With HSE06, we obtain for Se(i)^{×} in PbCd3Se2Te2 (Pm, monoclinic) (supercell of 32 atoms) a calculated width of the largest electronic gap close to EF of 1.733 eV and a calculated energy separation between the highest filled and lowest empty states of 1.733 eV. With PBEsol, we obtain for Sn(Ga) in Ga2Se5 (I4/m, tetragonal) (1-in-8 replacement) (remark: doubtful: the moment doesn't fit the electron count, so bands are partly filled on this k-mesh) a total spin magnetic moment of the cell of 0.546 μB and a highest spin moment of any atom of 0.073 μB. With PBEsol+DMFT, we obtain for Hf(Ti) in TiSi2C3 (P3m1, trigonal) (1-in-9 replacement) a largest screened d-shell local moment in the paramagnetic phase of 0.000 μB and a max. instantaneous d moment of 1.464 μB. With r²SCAN+SOC, we obtain for the (110) surface of Ti3Pt5 (P4/mmm) (11.7 Å film) a work function Φ of 4.62 eV. Calculations on Ge(As) in Y4SbAsSe2 (P2/m, monoclinic) (1-in-4 replacement) with LDA (remark: doubtful: it includes the strain energy of another functional's geometry) yield a substitution energy E_sub of 1.18 eV. With optB86b-vdW, we obtain for Au(Ru) (next to 7 Al, 6 Ru and 1 Ta) in TaRu6Al5 (C2/m, monoclinic) (1-in-18 replacement) a near-Fermi-level density of states (DOS, window half-width ≈ 0.4 eV) of 0.556 states/eV per atom. With PBEsol, we obtain for NbW2AlN4(11-20) (P3m1, trigonal) (7.5 Å thick film) a specific surface energy of 1.60 J/m^2. Calculations on YNiCuZn(11-20) (R3m, rhombohedral) (6.2 Å thick film) with HSE06 yield a calculated band gap of 0.00 eV. Calculations on HfPtCuIn (F-43m, cubic) with HSEsol+SOC yield a near-Fermi-level density of states (DOS, window half-width ≈ 0.2 eV) of 0.231 states/eV per atom and a mean carrier speed at the Fermi energy of 4.800 10⁵ m/s. With HSE06, we obtain for AgInTe2(010) (Pna21, orthorhombic) (9.1 Å thick film) an average nearest-neighbor distance of 2.748 Å, a slab thickness between the outermost nuclei of 7.754 Å and a shortest nearest-neighbor distance of 2.674 Å. With r2SCAN, we obtain for Ta4Ru(110) (I4/m, tetragonal) (10.2 Å thick film) a near-Fermi-level density of states (DOS, window half-width ≈ 0.2 eV) of 0.995 states/eV per atom. With r2SCAN, we obtain for Bi(Si) in Mg2Pd3Si (R-3m, rhombohedral) (1-in-4 replacement) a near-Fermi-level density of states (DOS, window half-width ≈ 0.4 eV) of 0.271 states/eV per atom. With PBEsol, we obtain for Sr3LaIn4 (P4/mmm, tetragonal) a near-Fermi-level density of states (DOS, window half-width ≈ 0.4 eV) of 0.615 states/eV per atom. Calculations on the (11-20) surface of In5NP2Sb2 (R3m) (8.4 Å film) with HSEsol (remark: doubtful: this k-mesh is coarse for a metal) yield a VBM depth below vacuum of 5.26 eV. Calculations on Vac(P)^{×} in Al5NP4 (I-4, tetragonal) (30-atom supercell, elemental reference states) with TPSS (remark: doubtful: it includes the strain energy of another functional's geometry) yield an E_f of 3.79 eV. With r²SCAN+D3(BJ)-ATM, we obtain for Ba4N2HBr (R-3m, rhombohedral) a formation energy per atom of -1.13 eV/atom. Calculations on S(F) in AuAgF6 (P312, trigonal) (1-in-18 replacement) with r2SCAN yield a total spin magnetic moment of the cell of 1 μB and a highest spin moment of any atom of 0.687 μB. Calculations on Ni(Zn) (site 3 of 3) in MgLa2Zn4Si3 (P-4m2, tetragonal) (x_Ni = 12.5%) with r²SCAN+SOC (remark: doubtful) yield a near-Fermi-level density of states (DOS, window half-width ≈ 0.4 eV) of 0.239 states/eV per atom. With HSEsol+SOC, we obtain for Mo3Re2S10 (Cm) (remark: doubtful: the average over energy may be far from the value at the Fermi level itself, and can even change the other way) a near-Fermi-level density of states (DOS, window half-width ≈ 0.4 eV) of 0.140 states/eV per atom. With rev-vdW-DF2, we obtain for S(Se) in ordered Sb2Se0.5Te2.5 (R3m, rhombohedral) (1-in-4 replacement) a substitution energy E_sub of -0.03 eV. With N12, we obtain for Vac(Ti)^{×} (5-fold site) in Ti4N3 (I4/mmm, tetragonal) (35-atom supercell, Ti-rich conditions) (remark: doubtful: it includes the strain energy of another functional's geometry) an E_f of 4.73 eV. Calculations on TaWGe (P-62m) with PET-MAD-S 1.6 (machine-learned potential) yield an elastic constant C44 of 112.6 GPa, a Poisson's ratio νH in the Hill approximation of 0.294, a longitudinal sound speed in the polycrystalline material of 4.816 km s⁻¹, a transverse acoustic velocity vT in polycrystalline form of 2.601 km s⁻¹ and a Debye temperature ΘD from the average sound velocity of 343.4 K. With HSE06, we obtain for ordered Mg0.25Zn0.75Se0.25Te0.75 (Pmm2, orthorhombic) a CBM effective mass of 0.15 m_0. With r2SCAN, we obtain for a vanadium-for-silicon substitution in naquite (FeSi) (1-in-16 replacement) (remark: doubtful: the cells may be in different spin or electronic states, so their differences needn't come from the stated change) a substitution energy E_sub of 0.33 eV. With r2SCAN, we obtain for Cd(Ag) in RbAgZnSe2 (C2/m, monoclinic) (1-in-6 replacement) a calculated width of the largest electronic gap close to EF of 1.497 eV and a calculated energy separation between the highest filled and lowest empty states of 0.000 eV. With PBEsol, we obtain for S(F) (site 1 of 3) in SrMnF5 (C2/c, monoclinic) (1-in-20 replacement) (remark: not the ground state) a substitution energy E_sub of 3.67 eV. Calculations on Vac(Ca)^{×} in Ca2AgIn5 (I4/mmm, tetragonal) (32-atom supercell, elemental reference states) with LDA (remark: doubtful: it includes the strain energy of another functional's geometry) yield an E_f of 2.40 eV. With LDA, we obtain for Vac(Ge)^{×} in WGeAs (C2/m, monoclinic) (36-atom supercell, elemental reference states) (remark: doubtful: it includes the strain energy of another functional's geometry) an E_f of 3.57 eV. Calculations on Tl2HgSnTe4(100) (I-42m, tetragonal) (4.2 Å thick film) with r2SCAN yield a VBM depth below vacuum of 5.26 eV. Calculations on Vac(Cu)^{×} (site 3 of 5) in SrMgCu10 (Pmmm, orthorhombic) (supercell of 24 atoms) with r²SCAN+SOC yield a near-Fermi-level density of states (DOS, window half-width ≈ 0.4 eV) of 0.325 states/eV per atom. Experiment gives Ag2CdGeS4 (orthorhombic, Pna2_1, Pna21) a band gap of 2.32 eV. With DD-RSH-CAM, we obtain for Ag2CdGeS4 (I-42m, tetragonal) a calculated width of the largest electronic gap close to EF of 2.125 eV and a calculated energy separation between the highest filled and lowest empty states of 2.125 eV. In experiments on KF (Fm-3m), the volume is 19.11 Å³/atom (diffraction). With PET-MAD-S 1.6 (machine-learned potential), we obtain for KF (P63/mmc) a V/N of 18.8 Å^3/atom.